At the DFT-PBEsol level, MgHgZn2Te4 (magnesium mercury zinc telluride) in P3m1, no. 156 shows a C13 of 27.93 GPa, a C33 of 82.04 GPa, a C44 of 12.77 GPa, a νH of 0.333, a polycrystalline longitudinal sound velocity of 3.339 km s⁻¹ and a transverse wave speed cT in a polycrystalline solid of 1.672 km s⁻¹.
According to DFT (LDA), Y2Ir2In in Immm has a DOS near EF (about ±0.2 eV) of 0.643 states/eV per atom.
At the DFT (r2SCAN) level, intermetallic TiRuIrGa in F-43m, no. 216 shows a lattice parameter along the a axis of 6.080 angstrom, a mass density of 12.15 g/cm^3 and an average nearest-neighbor distance ⟨dNN⟩ of 2.633 angstrom.
According to DFT-PBEsol, SrCaPt2Ge2Si4 in Amm2, no. 38 has a compression modulus of 102 GPa.
At the HSEsol level, TaMnRh2 in P4/mmm (remark: doubtful: it relaxed to a cell whose proportions differ from the given one's by over 8%) shows a computed E_gap of 0.00 eV.
At the hybrid DFT (HSE06) level, intermetallic BaCuSn in P-6m2, no. 187 shows a Debye temperature from elastic wave velocities of 159.9 K.
At the r²SCAN-L level, Nb4CN3 in P-3m1, no. 164 shows a computed E_gap of 0.00 eV.
At the DFT (r2SCAN) level, ordered Hf0.5Zr0.5Pd in Pmmm, no. 47 (on the lattice of HfZrAu2) (remark: doubtful) shows an unscreened plasma energy averaged over polarisation directions of 5.954 eV.
Experiment gives W2B (I4/mcm) a band gap of 0 eV (a metal, no gap). At the WC level, W2B in I4/mcm shows a computed E_gap of 0.00 eV.
According to DFT (LDA), Ag2HgPbTe4 (silver mercury lead telluride) in I-42m, no. 121 (remark: doubtful: it includes the strain energy of another functional's geometry) has a formation enthalpy of -0.02 eV per atom.
At the DFT (r2SCAN) level, ZrVNb2N4 in P3m1 shows a volume per atom of 10.5 Å3/atom.
In experiments on MgV2O6 (C2/m), the volume is 11.28 Å³/atom (diffraction). According to DFT (r2SCAN), MgV2O6 in C2/m has a volume per atom of 13.0 Å3/atom.